DFT results

At the HSE06 level, the bismuth molybdenum nitride BiMoN₃ in Ama2 (uniaxial strain ∥ [100]: -2%) shows a V/N of 15.4 A^3/atom.
At the BLYP level, intermetallic Y₂AuCd in Fm3̄m shows a V/N of 25.3 A^3/atom.
According to r²SCAN+rVV10, intermetallic WNi₂ in I4/mmm has a V/N of 12.1 A^3/atom.
According to HSE06, Na₂InBO₄ in I4̄ has a V/N of 11.9 A^3/atom.
According to r2SCAN, Ca₂HfGeO₆ in I4/m has a V/N of 11.6 A^3/atom.
According to rev-vdW-DF2, the tin telluride Sn₂Te₃ in R3̄m has a V/N of 31.8 A^3/atom.
According to MACE-MPA-0 (machine-learned potential), Al₈PAs₃Sb₄ in C2 (uniaxial strain ∥ [010]: -0.75%) has a V/N of 25.8 A^3/atom.
At the HISS+SOC level, intermetallic HfNi₄Li in F4̄3m shows a V/N of 12.4 A^3/atom.
According to SCAN, intermetallic NbRu in P4/nmm has a V/N of 16.0 A^3/atom. In experiments on NbRu (P4/mmm), the volume is 15.21 Å³/atom (diffraction).
According to PBEsol, the vanadium nickel silicide VNiSi in Pnma (uniaxial strain ∥ [001]: -1.2%) has a V/N of 11.8 A^3/atom.
According to SevenNet-l3i5+D3(BJ) (machine-learned potential), Pb2LaNbO6 in C2/m has a V/N of 15.5 A^3/atom.
According to BEEF-vdW, Pb2Sn2S3Te in Pmm2 (-1.2% uniaxial strain along [100]) has a V/N of 29.4 A^3/atom.
According to MACE-MPA-0 (machine-learned potential), PtS in P42/m has a V/N of 17.7 A^3/atom. When PtS (P42/mmc) is measured, the volume is 18.36 Å³/atom (diffraction).
According to EAM (force field), intermetallic PdAg₆ in R3̄m (P = 10 GPa) has a V/N of 15.7 A^3/atom.
According to PBEsol, the scandium iron sulfide Sc₃FeS₆ in R3̄ (NM calculation) has a V/N of 18.9 A^3/atom.
According to r²SCAN-L, HfNb2Mo in Immm has a V/N of 18.3 A^3/atom.